DFT results

Formula & Symmetry & System & Method & Remark & Highest optical phonon frequency at Γ [1/cm] & experiment \\
\hline
Sn2PbSi & P3m1 & at 4.5 GPa & GGA-PBEsol & without LO-TO splitting & 439 & - \\
Ba2AlO3Cl & P4/nmm & - & MACE-MPA-0 (machine-learned potential) & without LO-TO splitting & 688 & - \\
Cd4PbS5 & I4/mmm & - & r²SCAN & without LO-TO splitting & 278 & - \\
Sc₂HfS₄ (scandium hafnium sulfide) & Cmmm & - & GGA-PBEsol & without LO-TO splitting & 357 & - \\
kotulskite (palladium monotelluride) & P6₃/mmc & ε_biax = +0.5% in the (0001) plane & rev-vdW-DF2 & without LO-TO splitting & 167 & - \\
HfTiRu2 & Fm-3m & - & HSE06 & without LO-TO splitting & 232 & - \\
AgCu5 & P4/mmm & at 20 GPa & BEEF-vdW & without LO-TO splitting & 289 & - \\
YCo₂P₂ (yttrium cobalt phosphide) & I4/mmm & -2.4% biaxial (100) strain at constant perpendicular cell length & SevenNet-l3i5 (machine-learned potential) & without LO-TO splitting & 409 & - \\
Cd₄SbAsBr₂ & I4̄ & - & r²SCAN & without LO-TO splitting & 232 & - \\
MgHgZnSe3 & P3m1 & - & HSE06 & without LO-TO splitting & 295 & - \\
ScSbS₃ & R3c & - & GGA-PBEsol & without LO-TO splitting & 336 & - \\
Cu2CdSiS2Te2 & Fmm2 & at 2 GPa & r²SCAN & without LO-TO splitting & 451 & - \\
Zn₃Hg₂Se₄Te & R3m & ε_biax = -1% in the (0001) plane & Stillinger-Weber (force field) & without LO-TO splitting & 321 & - \\
LiCd₂GaS₄ (lithium cadmium gallium sulfide) & I4̄2m & ε_biax = +1.5% in the (001) plane & HSE06 & without LO-TO splitting & 340 & - \\
Ga2AlP2Sb & I-4m2 & at 3 GPa & GGA-PBEsol & without LO-TO splitting & 434 & - \\
Nb₂O₅ (niobia) & C2/m & - & PET-OMAD-S (machine-learned potential) & doubtful: a label or description may not fit the structure that was computed; without LO-TO splitting & 939 & highest zone-centre phonon 995 cm⁻¹ (N, 298 K) \\
scheelite lutetium vanadate & - & ε_biax = +1.2% in the (110) plane & r²SCAN & without LO-TO splitting & 842 & unstrained LuVO4 (I41/a): highest zone-centre phonon 830 cm⁻¹ (Raman) \\
Cd₄S₂SeTe & R3m & ε_[11̄00] = +0.75%, uniaxial & GGA-PBEsol & without LO-TO splitting & 285 & - \\
NiCoO₂ (nickel cobalt oxide) & R3̄m & ε_biax = +3.6% in the (0001) plane & rigid-ion Morse (force field) & without LO-TO splitting & 792 & - \\
ScInAl₂N₄ (scandium indium aluminum nitride) & R3̄m & pressurized to 10 GPa & GGA-PBEsol & without LO-TO splitting & 753 & - \\
ZrNi5 & Cmmm & - & MACE-MPA-0 (machine-learned potential) & without LO-TO splitting & 243 & - \\
Sr₂CdO₃ (strontium cadmium oxide) & I4/mmm & - & AM05 & without LO-TO splitting & 474 & - \\
Nb₄CuGaC₂ (niobium copper gallium carbide) & P6̄m2 & - & GGA-PBEsol & without LO-TO splitting & 653 & - \\
BiSbSeTe2 & P2/m & +0.75% uniaxial strain along [010] & r2SCAN+D3(BJ) & without LO-TO splitting & 171 & - \\